First-principles data

Within DFT-PBEsol, BaPd3O4 in Pm-3n is found to have a volume of 13.0 Å³/atom.
As measured, CoSe (P63/mmc) has a volume of 15.12 Å³/atom (diffraction). Within r²SCAN+rVV10, cobalt(II) selenide (CoSe) in R-3m is found to have a volume of 18.1 Å³/atom.
TiIrCoSi in F-43m was studied in DFT-r2SCAN (remark: not the ground state), where its volume equals 13.1 Å³/atom.
ZrCoCuSi2 in F222 was studied in MACE-MPA-0 (machine-learned potential), where its volume equals 13.9 Å³/atom.
Within SevenNet-0 (machine-learned potential), ThCr2Si2-type NdCo2P2 is found to have a volume of 14.8 Å³/atom.
MnPtNi4 in P2/m was studied in DFT-HSE06, where its volume equals 12.6 Å³/atom.
Within DFT-PBEsol, MgCd3Ga5 in Fmm2 is found to have a volume of 19.2 Å³/atom.
Within DFT-PBEsol, Zr3Re8Al in P3m1 is found to have a volume of 16.7 Å³/atom.
Ag4Au4Sn in Imm2 was studied in vdW-DF2, where its volume equals 21.4 Å³/atom.
InAsS2Se2 in C2 was studied in DFT-r2SCAN, where its volume equals 28.2 Å³/atom.
Ag2CuAl4 in Cm was studied in EAM (force field) (remark: doubtful: it relaxed to a cell whose proportions differ from the given one's by over 8%), where its volume equals 16.1 Å³/atom.
Pb3SSeTe in C2/m was studied in DFT-r2SCAN, where its volume equals 30.2 Å³/atom.
Ta2RuNiSi2 in R3m was studied in DFT-PBEsol, where its volume equals 15.8 Å³/atom.
Within DFT-r2SCAN, SrYAu2Al2 in Pmn21 is found to have a volume of 22.1 Å³/atom.
Within DFT-HSE06, Ba2Cu2O3 in P-1 is found to have a volume of 21.3 Å³/atom.
Within r²SCAN+D3(BJ)-ATM, MoIr5 in C2/m is found to have a volume of 14.3 Å³/atom.
Within vdW-DF-cx, FeNb2S6 in Cm is found to have a volume of 17.8 Å³/atom.
Pd3Sn4 in C2/m was studied in PET-OMAD-S (machine-learned potential), where its volume equals 20.7 Å³/atom.
Within DFT-r2SCAN, Ta2W4GaB7 in C2 is found to have a volume of 10.6 Å³/atom.
RhPtAl2 in P4/mmm was studied in MACE-MPA-0 (machine-learned potential), where its volume equals 14.1 Å³/atom.
Within r²SCAN+rVV10, PdNi2Ge2Si in P4mm is found to have a volume of 13.8 Å³/atom.
When Cd2Mn3O8 (C2/m) is measured, the volume is 11.22 Å³/atom (diffraction). Within PET-OMat-S (machine-learned potential), Cd2Mn3O8 in C2/m (remark: not the ground state) is found to have a volume of 11.9 Å³/atom.
La3AuAl3Si2 in P-62m was studied in DFT-r2SCAN, where its volume equals 22.7 Å³/atom.
Within r²SCAN+D3(BJ), chalcopyrite cadmium silicon phosphide is found to have a volume of 20.9 Å³/atom.